DFT results

Measurements on Rb2PtS2 (Immm) find a volume of 26.33 Å³/atom (diffraction). the rubidium platinum sulfide Rb2PtS2 (space group Immm, orthorhombic) was studied in DFT-PBE, where its average volume per atom equals 27 Å³/atom.
Na2GeP2 (space group Ibam, orthorhombic) was studied in DFT-r2SCAN, where its crystallographic density D_x equals 2.60 g/cc, its E_hull (compound itself excluded from the hull) equals 34 meV atom⁻¹ and its E_coh equals 2.95 eV per atom.
Mn2SiN4 (space group Fd-3m, cubic) was studied in DFT-r2SCAN, where its site magnetic moment (max.) equals 2.49 μ_B, its saturation magnetic polarisation J_s equals 0.00 T and its energy gain of the FM state over the most stable alternative spin configuration equals -86 meV per magnetic atom.
In experiments on Ag6Si2O7 (P2/c), the volume is 13.57 Å³/atom (diffraction). Ag6Si2O7 (space group P2/c, monoclinic) was studied in DFT-r2SCAN, where its average volume per atom equals 13 Å³/atom.
Within r²SCAN+rVV10, the rubidium vanadium arsenide RbV2As2 (space group I4/mmm, tetragonal) is found to have an E_form of -0.6 eV per atom.
Ra2BaTeO6 (space group C2/m, monoclinic) was studied in DFT-r2SCAN, where its net magnetization equals 0.0 μB per atom.
Within DFT-r2SCAN, Au3Cd (space group Pm-3n) (no spin) is found to have an E_form of -0.1 eV per atom.
the lithium platinum arsenide Li2PtAs (space group F-43m, cubic) was studied in DFT-r2SCAN, where its E_form equals -0.7 eV per atom.